- orthorhombic ordered Sn0.125Si0.875 in No. 25, lattice fixed to that of GeSi7: DFT-r2SCAN theoretical lowest direct bandgap 0.434 eV
- trigonal Li2PbSiO4 in No. 152: DFT-PBE theoretical lowest direct bandgap 3.212 eV
- monoclinic ScCu3In2O6 in No. 12, uniaxial strain ε = +1.5% along [010]: DFT-PBEsol theoretical lowest direct bandgap 1.373 eV
- ordered Sb2S1.5Te1.5, 2D slab: DFT-r2SCAN theoretical lowest direct bandgap 0.323 eV
- pre-perovskite lead(II) titanate in No. 87, (001) biaxial strain, ε = +3%: DFT-HSE06 theoretical lowest direct bandgap 3.821 eV
- rhombohedral AlGaO3 in No. 148, (0001) biaxial strain, ε = +3%: DFT (LDA) theoretical lowest direct bandgap 3.422 eV; vs measured: AlGaO3 (alloy, R-3c): band gap = 6.45 eV (film, XPS energy-loss onset)
- Ge2Sc2S5, 2D slab: DFT-HSE06 theoretical lowest direct bandgap 1.503 eV
- orthorhombic germanium(II) selenide, uniaxial strain ε = -4.5% along [001]: PBE0@PBE theoretical lowest direct bandgap 1.748 eV; vs measured: unstrained GeSe (Pnma): smallest direct gap = 1.15 eV (single crystal, room-temperature absorption)